Simulation summary

With SevenNet-0 (machine-learned potential), we obtain for Al4BAs5 (R3m) a cell volume per atom of 21.5 Å^3/atom.
With PBEsol, we obtain for GaCd2LiS4 (I-42m) ((001) biaxial strain, ε = -1.5%) a cell volume per atom of 22.0 Å^3/atom.
Calculations on NaGeH3 (germylsodium) (R3m) with PET-OMAD-S (machine-learned potential) yield a cell volume per atom of 15.7 Å^3/atom.
Calculations on InY3O (Pm-3m) with HSE06 yield a cell volume per atom of 21.7 Å^3/atom.
With r²SCAN, we obtain for GaPt6Sb (Fm-3m) a cell volume per atom of 15.8 Å^3/atom.
With r²SCAN+rVV10, we obtain for Ni5SbTe2 (I4/mmm) (under 2 GPa) a cell volume per atom of 16.3 Å^3/atom.
Calculations on MnBeZn2O4 (I-42m) with PET-OMat-S (machine-learned potential) yield a cell volume per atom of 11.1 Å^3/atom.
Calculations on ordered AgAlS0.5Se1.5 (C2) with PBEsol yield a cell volume per atom of 23.1 Å^3/atom.
With r²SCAN+rVV10, we obtain for PdAu3 (P63/mmc) a cell volume per atom of 16.6 Å^3/atom.
With r²SCAN, we obtain for Cu5Pd3 (Cmmm) (+1.6% strain applied along the [001] axis) a cell volume per atom of 12.9 Å^3/atom.
Calculations on BaPb2O3 (Immm) with Hartree-Fock+SOC yield a cell volume per atom of 19.8 Å^3/atom.
Calculations on La3MgN (Pm-3m) with r²SCAN yield a cell volume per atom of 27.8 Å^3/atom.
Experiment gives Pd3V (I4/mmm) a volume of 14.34 Å³/atom (diffraction). Calculations on Pd3V (Fmmm) with PBEsol yield a cell volume per atom of 14.0 Å^3/atom.
Calculations on SnCuHf2 (P4/mmm) with LAK yield a cell volume per atom of 19.9 Å^3/atom.
With AM05, we obtain for Rh4TiMg3 (P4/mmm) a cell volume per atom of 14.4 Å^3/atom.
Calculations on AuLi3Cl4 (R3m) with r²SCAN yield a cell volume per atom of 21.5 Å^3/atom.